With r2SCAN+rVV10, we obtain for the (001) surface plane of CdC4N2H14Br4 (space group P21/c) an electron affinity E_ea calculated with a semilocal XC functional of 3.43 eV and an ionisation potential from a semi-local functional of 6.78 eV.
With a search for surface states (r2SCAN), we obtain for corundum-type Mg4Ta2O9 (space group P-3c1) (remark: may differ on a face or cut of like energy) a calculated energy depth to which empty surface states extend into the bandgap of 0.01 eV, a calculated in-gap extent of occupied surface states above the bulk VBM of 0.02 eV and a calculated energy range of the band gap covered by surface states of 0.03 eV.
With r²SCAN, we obtain for Ba2Zn2(PO4)2(TeO3) (space group P21/c) a ρ of 4.79 g/cm^3, a decomposition energy ΔE_d (compound minus competing phases) of -7 meV atom⁻¹ and a cohesive energy of the solid of 5.05 eV/atom.
Experiment gives GdPt (Pnma) a volume of 22.25 Å³/atom (diffraction). With BEEF-vdW, we obtain for GdPt (space group Pnma) a mean atomic volume of 23.5 Å^3/atom.
With r²SCAN, we obtain for Sc7As2Te2 (space group Imm2) a shear modulus of 46 GPa and a Young's modulus (Y) of 116 GPa.
Calculations on spinel cobalt rhodite with r²SCAN yield an E_form of -1.02 eV/atom.
Calculations on ordered Sc0.25In0.75N (space group Cm) with r²SCAN yield a compression modulus of 142 GPa.
With r²SCAN, we obtain for interstitial He in IrGe (space group Pnma) a total magnetic moment of the cell with one extra He atom relative to the pristine cell of 0.00 μ_B.
With r²SCAN, we obtain for AgIn (space group Pm-3m) a mean atomic volume of 20.8 Å^3/atom.
With r²SCAN, we obtain for DyPd4As3 (space group P4/mmm) (remark: 4f moments left out) a net spin moment of 0.00 μ_B/atom.
With r2SCAN+U+rVV10, we obtain for the (31-1) surface plane of La4PtO8 (space group C2/m) (remark: perhaps lowered by a distortion) an E_surf of 1.11 J/m^2.
Calculations on Fe2Ni5Ga (space group Fmmm) with r2SCAN, from the Fermi surface yield an average plasma frequency of 5.36 eV.
Calculations on Ag3TeS (space group P-1) with r2SCAN+rVV10 yield a shear modulus of 10 GPa and a Young's modulus (Y) of 27 GPa.
With r2SCAN+rVV10, we obtain for the (110) surface of Hg2CdSe3 (space group Cc) an E_surf of 0.43 J/m^2.
When SiC (6H, P63mc) is measured, the density is 3.24 g/cm³ (300 K, from lattice parameters). When SiC (phase not stated) is measured, the cohesive energy is 1183 kJ/mol. With r2SCAN+rVV10, we obtain for 8H-SiC (space group P63mc) a ρ of 3.23 g/cm^3, a decomposition energy ΔE_d (compound minus competing phases) of -324 meV atom⁻¹ and a cohesive energy of the solid of 6.59 eV/atom.
With r²SCAN, we obtain for the (20-1) surface plane of SbB3O6 (space group C2) an ionization potential of 7.78 eV.
With r2SCAN, against HSE06's band edges, we obtain for Ni on Cu's site in Cu2HgSiS4 (space group Pmn21) a donor level below the CBM of 0.82 eV, an ionization energy of the deepest defect level, measured from the nearer band edge of 0.82 eV, an acceptor level position above E_v of 1.62 eV, a classical carrier capture barrier ΔE_b of 1.00 eV and an acceptor-related photoluminescence band maximum ħω_max of 0.70 eV.
With r²SCAN, we obtain for La3PdCu3 (space group Imm2) a shear modulus of 14 GPa and a Young's modulus (Y) of 37 GPa.
With r2SCAN+rVV10, we obtain for PdRu11O48 (space group C2) an E_form of -0.55 eV/atom.
With r²SCAN, we obtain for BaSr8Ca18O27 (space group R-3m) a mean atomic volume of 15.0 Å^3/atom.
With r²SCAN, we obtain for the (1-10) surface plane of Na7Sr8Mn8PdH48 (space group P1) (remark: may be polar) an E_surf of 0.38 J/m^2.
Calculations on In3GaO6 (space group Ia-3) with r²SCAN yield a shear modulus of 72 GPa and a Young's modulus (Y) of 190 GPa.
With r²SCAN, we obtain for NdCu4Al8 (space group I4/mmm) a mean atomic volume of 15.2 Å^3/atom.
Calculations on a neutral Mg vacancy in BaMg2Bi2 (space group P-3m1) with r²SCAN yield a change in net magnetic moment per vacancy of 0.80 μ_B.